DFT results

Ti3RuCN3 (P4mm), constrained to the Ti3NbCN3 lattice | PBEsol | N(E) within ~0.2 eV of E_F 0.450 states/eV per atom
FrCsAgAlCl6 (F-43m) | N12-SX | calculated E_gap 3.63 eV
WV2S5Te (Cm) | HSE06+D3(BJ) | E_f -0.93 eV/atom
LaLu2F3At6 (Cm) | r²SCAN+D3(BJ) | mean Lu-site bond distance (CN = 3) 2.333 angstrom
YInO3 (Pnma), at 6 GPa | PBEsol | frequency of the lowest Γ-point optical mode (negative values denote imaginary frequencies) -35.30 cm-1 | ε_∞ (isotropic average) 4.622 | n_∞ (orientational average) 2.150
MgCd2Sn (P4/mmm) | SevenNet-l3i5 (machine-learned potential) (remark: without LO-TO splitting) | highest phonon wavenumber at q = 0 (without LO–TO splitting) 143 cm-1
SrCa3Sb4N4 (Cm) | HSE06 | atomic volume 21.5 Å³ per atom
Y3NiAl5 (P-62m) | r2SCAN | N(E) within ~0.2 eV of E_F 0.309 states/eV per atom
YHCl2 (P63/mmc) | optB88-vdW | atomic volume 19.4 Å³ per atom
face-centered cubic Zn | PBEsol | calculated E_gap 0.00 eV; vs experimental value: Zn (P63/mmc): band gap 0 eV (a metal, no gap)
Au4CuSn3 (Pmm2) | r2SCAN | density 11.73 g/cm^3 | mean nearest-neighbour distance 2.753 angstrom | cell length a 4.303 angstrom | c lattice constant 6.947 angstrom | mean Cu-site bond distance (CN = 6) 2.724 angstrom
MgZnGeO4 (Imma), constrained to the MgZnSnO4 lattice | HSE06 | calculated minimum direct band gap 3.549 eV
CoBi2O6 (P-31m), +2.4% uniaxial strain along [0001] | LDA+U | magnetization M 0.34 μ_B/atom
YNiAs (P-6m2) | PBEsol | bulk resistivity at room temperature 25.8 uOhm cm
NbCuZn (P-6m2), constrained to the NbIrZn lattice | r2SCAN (remark: doubtful) | intraband plasma energy for polarisation parallel to the basal plane 2.998 eV
Mg2Zn3S2SeTe2 (Cm) | HSE06 | calculated E_gap 2.25 eV
Ba2AsTaO6 (Fm-3m) | SevenNet-0+D3(BJ) (machine-learned potential) | frequency of the lowest Γ-point optical mode (negative values denote imaginary frequencies) -261.2 cm-1
Sr5Mg3Ge4 (P-43m) | r2SCAN | calculated E_gap 0.88 eV
Hf2RuRh (Fm-3m) | r2SCAN | E_f -0.88 eV/atom
K2ScF5 (P4/mmm) | HSE06 | calculated E_gap 8.31 eV
MoGe (Pm-3m) | HSEsol | atomic volume 14.5 Å³ per atom
TiZr (P21/m), on the lattice of TiTa | MS1 (remark: doubtful: a control may not isolate what it is meant to, or may not be quite as described) | N(E) within ~0.2 eV of E_F 1.191 states/eV per atom
HfZrN2O (I4mm) | BEEF-vdW | E_f -2.17 eV/atom
BaSr2As2 (P-3m1) | mTASK (remark: doubtful) | harmonic mean of the directional hole effective masses 1.562 mₑ